- YScGaN3 in Cm: PET-OMat-S (machine-learned potential) formation energy -1.2 eV per atom
- Ba$_{3}$Y$_{2}$S$_{6}$ in I4/mmm: HSE06 calculated band gap 2.5 eV
- TiSn$_{2}$S$_{3}$Se$_{3}$, 2D sheet, uniaxially strained by +1% along a shortest lattice vector: r2SCAN calculated band gap 0.3 eV
- ordered Ta$_{0.5}$Nb$_{0.5}$N in P$\bar{6}$: LAK (remark: doubtful: it includes the strain energy of another functional's geometry) formation energy -1.3 eV per atom
- B2 AuMg: PBE (remark: doubtful) mean Fermi velocity 12.98 10⁵ m/s
- CoCu2 in P-3m1, at 4 GPa: PBEsol magnetic moment 0.5 μB per atom
- SrHfO$_{3}$ in R3m, under 10 GPa pressure: RPBE calculated smallest direct gap 4.133 eV; vs expt.: SrHfO3 (Pnma): band gap = 6.1 eV (film, spectroscopic ellipsometry)
- epsilon-Ag2V4O11 in C2/m, +3% uniaxial strain along [001], other dimensions held: PBE (remark: doubtful) electron effective mass 1.51 electron masses
- GeI2, sheet: PBE ionization energy 6.2 eV
- NbV$_{4}$MoC$_{6}$ in P$\bar{6}$m2: PBEsol formation energy -0.1 eV per atom
- Hf$_{3}$Si$_{3}$N$_{8}$ in Imm2: HSE06@PBE calculated smallest direct gap 2.519 eV
- ordered PtSe$_{1.5}$Te$_{0.5}$ in P3m1: rev-vdW-DF2 lattice constant a 3.665 Å, lattice constant c 11.37 Å, density 9.475 g/cm³, mean distance to the nearest neighbour 2.611 Å, shortest distance from Te to its first shell of neighbours 2.699 Å, longest distance from Te to its first shell of neighbours 2.699 Å
- CrBiO$_{4}$ in Cmcm: r2SCAN magnetic moment 0.2 μB per atom
- matlockite-type BaFCl, under 3 GPa pressure: PBE hole mass (harmonic mean over directions) 1.494 m_e
- CoNiB$_{2}$ in Amm2, (001) in-plane biaxial strain of +1.5%: PET-MAD-S 1.6 (machine-learned potential) volume 8 Å³ per atom
- PdNi$_{3}$Ge$_{2}$Si$_{2}$ in Pm: LDA (remark: doubtful: it includes the strain energy of another functional's geometry) formation energy -0.5 eV per atom
- YScIn2N4 in P2/m, +1% uniaxial strain along [100], other dimensions held: MACE-MPA-0 (machine-learned potential) energy relative to the unstrained cell 0.895 meV/atom, uniaxial stress, positive in tension 2.162 GPa
- LiInO2 in R-3m: LDA formation energy -2.0 eV per atom
- SnSiGe2 in P-4m2: SevenNet-l3i5 (machine-learned potential) shear modulus (Hill average) 24.59 GPa, Young's modulus (Hill average) 65.60 GPa, elastic constant C11 105.5 GPa, elastic constant C12 46.96 GPa, elastic constant C13 50.79 GPa, elastic constant C33 85.49 GPa
- ScYLu2O6 in R32: PBEsol density 7.287 g/cm³, mean distance to the nearest neighbour 2.076 Å
- SbB$_{2}$P$_{3}$ in P3m1, in the GaB$_{2}$P$_{3}$ lattice: r2SCAN density of states within about 0.2 eV of the Fermi level 0.317 states/eV per atom
- WSSe in Cm, +1.6% biaxial strain in the (100) plane: LDA hole mass (harmonic mean over directions) 0.666 m_e
- Fe$_{2}$AlB$_{2}$ in Cmmm: PBE longest distance from Al to its first shell of neighbours 2.274 Å
- K$_{2}$LiLuCl$_{6}$ in R$\bar{3}$m: MACE-MPA-0 (machine-learned potential) formation energy -2.2 eV per atom
- SnSi3CGe3 in Cm: PBE lattice constant a 7.745 Å, lattice constant b 7.679 Å, lattice constant c 6.550 Å, density 4.514 g/cm³, mean distance to the nearest neighbour 2.159 Å, β of the conventional cell 125.2 °
- TaWS$_{3}$Se in P3m1: PBE+D3(BJ) volume 19 Å³ per atom
- SnSe, 2D sheet: PBEsol (remark: doubtful) electron effective mass 0.09 electron masses
- ErTaC2 in R-3m: PBEsol formation energy -0.5 eV per atom
- Hf2Sn2PtTe10 in P3m1: HSE06 calculated band gap 0.0 eV
- MgZnO2 in C2/m, -3.6% uniaxial strain along [100], other dimensions held: PBE+D3 (remark: doubtful) hole mass (harmonic mean over directions) 0.925 m_e
- Zr4PtZn in C2/m: PBEsol volume 20 Å³ per atom
- GaSe in P6$_{3}$/mmc: rev-vdW-DF2 density of states within about 0.2 eV of the Fermi level 0.301 states/eV per atom